1. cubic dicadmium stannate (space group Fd-3m): MACE-MPA-0 (machine-learned potential) Debye temperature from elastic wave velocities 309.6 K
2. tetragonal dicopper sulfide (space group P4_32_12), -1% axial strain in the [110] direction: r²SCAN+D3(BJ)-ATM E(ε) − E(0) 0.341 meV per atom, tension-positive uniaxial stress -0.743 GPa
3. cubic Y2IrNi (space group Fm-3m): r2SCAN meta-GGA volume 19.6 Å3/atom
4. wurtzite mercury(II) telluride: Stillinger-Weber (force field) elastic stiffness coefficient c44 13.02 GPa, Poisson's ratio (Hill) 0.347, polycrystalline longitudinal sound velocity 2.759 km/s, transverse acoustic velocity vT in polycrystalline form 1.336 km/s, Debye temperature from elastic wave velocities 138.4 K; vs measured: HgTe (F-43m): Poisson's ratio = 0.35 (290 K, Hill average from single-crystal stiffnesses), longitudinal speed of sound = 2.76 km/s (298 K); HgTe (zincblende, F-43m): Debye temperature = 148 K (calorimetric, low-temperature limit)
5. tetragonal PdNi3 (space group P4/mmm), -1.2% axial strain in the [110] direction: revPBE magnetization M 0.59 μB per atom; vs measured: unstrained Ni0.75Pd0.25 (alloy, Fm-3m): saturation moment per atom = 0.59 μB
6. monoclinic FeNiB8 (space group C2/m): PET-OMat-S (machine-learned potential) min. optical phonon freq. at Γ (imag. as negative) 132.9 1/cm
7. tetragonal CrFeB2 (space group I4_1md), -1% axial strain in the [110] direction: SevenNet-l3i5 (machine-learned potential) volume 8.2 Å3/atom
8. rhombohedral ordered PbS0.4Se0.6 (space group R-3m), +1.5% axial strain in the [11-20] direction: DFT-LDA calculated energy gap 0.00 eV
9. MoReS4 (space group Cm), -1.2% uniaxial strain along [010]: PBE+D3(BJ) longest S–neighbour distance in the first coordination sphere 2.449 Å, average lateral strain 0.342 %
10. rhombohedral ordered InTe0.5Se0.5 (space group R3m), at a pressure of 2 GPa: r²SCAN+rVV10 calculated minimum direct band gap 0.520 eV
11. Se (space group P3121): PBE+D3(BJ) volume 24.2 Å3/atom; vs measured: volume = 27.26 Å³/atom (diffraction)
12. orthorhombic GaAl2N3 (space group Cmc2_1), -1.6% (001) biaxial strain: DFT (PBEsol) min. optical phonon freq. at Γ (imag. as negative) 132.4 1/cm, one-third of the trace of the high-frequency dielectric tensor 4.911
13. vacancy-ordered double perovskite Rb2WCl6 (space group Fm-3m): DFT (PBEsol) Poisson's ratio (Hill) 0.278, polycrystalline longitudinal sound velocity 2.497 km/s, transverse acoustic velocity vT in polycrystalline form 1.385 km/s, Debye temperature from elastic wave velocities 154.0 K
14. HfTi4N5 (space group R-3m), +1.5% uniaxial strain along [11-20]: r²SCAN+D3(BJ) D(E) averaged from about 0.2 eV below to about 0.2 eV above EF 0.406 states/eV per atom
15. L12 MnPt3, at a pressure of 1.5 GPa: r2SCAN meta-GGA volume 14.9 Å3/atom; vs measured: MnPt3 (Pm-3m) at ambient pressure: volume = 14.80 Å³/atom (diffraction)
16. Ag3Zn3Ge2 (space group Pmm2): PET-OMat-S (machine-learned potential) (remark: without LO-TO splitting) top zone-centre optical mode 166 1/cm
17. Nb (space group Im-3m): DFT (PBE) D(E) averaged from about 0.2 eV below to about 0.2 eV above EF 1.547 states/eV per atom, average Fermi velocity 5.512 10⁵ m/s, E − E_fcc -321.0 meV per atom
18. half-Heusler HoPtSb: r2SCAN meta-GGA volume 23.9 Å3/atom
19. rhombohedral ordered Mg0.5Zn0.5Te (space group R3m), -1% axial strain in the [11-20] direction: HSE06@PBE calculated minimum direct band gap 2.152 eV
20. monoclinic Mn3Nb4O13 (space group Cm): PBE+U magnetization M 0.25 μB per atom
21. aurous chloride, free-standing 2D crystal: revPBE+D3(BJ) electron effective mass 4.79 m₀
22. orthorhombic ordered AlP0.75As0.25 (space group Amm2): GFN1-xTB (tight binding) min. optical phonon freq. at Γ (imag. as negative) 69.59 1/cm
23. BaPbSn2O6 (space group P4/mmm): MS2 volume 13.7 Å3/atom
24. orthorhombic Cs2Pt3S2Se2 (space group Fmm2), +2% biaxial (001) strain at constant perpendicular cell length: DFT (PBEsol) calculated minimum direct band gap 1.515 eV
25. tetragonal Fe2CoPd (space group P4/mmm): EAM (force field) (remark: without LO-TO splitting) top zone-centre optical mode 283 1/cm
26. tetragonal RhCoAl2 (space group P4/mmm), uniaxially strained by +1.5% along [100], zero transverse strain: DFT (PBE) D(E) averaged from about 0.2 eV below to about 0.2 eV above EF 0.397 states/eV per atom, average Fermi velocity 3.644 10⁵ m/s, E(ε) − E(0) 2.751 meV per atom, tension-positive uniaxial stress 4.764 GPa
27. NbTi3Si3Ge (space group Pm): DFT (PBEsol) lattice constant a 4.403 Å, cell parameter along the b axis 3.582 Å, unit cell dimension c 7.530 Å, density 5.502 g cm⁻³, mean distance to the closest neighbouring atom 2.577 Å, lattice parameter β (conventional cell) 90.78 °
28. ScInN2 (space group P3m1): SevenNet-l3i5 (machine-learned potential) volume 15.3 Å3/atom
29. orthorhombic TaNb2P3 (space group Immm): DFT-LDA volume 15.6 Å3/atom
30. SnSeTe (space group P63mc): PBE+D3(BJ) volume 27.2 Å3/atom
31. tetragonal LaYPt4Ga4 (space group P4mm): DFT (PBE) volume 19.4 Å3/atom
32. Cu3S2Se (space group P-6m2), +2.4% uniaxial strain along [0001]: DFT (PBEsol) (remark: doubtful) tension-positive uniaxial stress 3.620 GPa